Calculated properties

At the DFT-PBEsol level, CaBe2Si2 [I4/mmm] shows a V/N of 14.7 Å³ per atom.
According to DFT (r2SCAN), N₇Si₅ [P3̄] has a V/N of 10.2 Å³ per atom.
According to DFT-PBEsol, the cesium scandium oxide CsScO₂ [R3m] has a V/N of 15.8 Å³ per atom.
According to hybrid DFT (HSE06), the sodium lead lanthanum selenide NaPbLaSe₃ [Cmcm] has a V/N of 28.8 Å³ per atom.
At the r2SCAN+rVV10 level, Tl2TiO3 [Pnma] shows a V/N of 18.0 Å³ per atom.
According to HSE06+D3, the lead iodide PbI₂ [P6₃/mmc] has a V/N of 39.8 Å³ per atom. In experiments on PbI2 (R-3m), the volume is 41.84 Å³/atom (diffraction).
At the r2SCAN+rVV10 level, ClHg₃S₄Sb [P6₃mc] shows a V/N of 25.1 Å³ per atom.
According to r2SCAN+rVV10, calomel (ClHg) has a V/N of 26.8 Å³ per atom. In experiments on it, the volume is 27.35 Å³/atom (diffraction).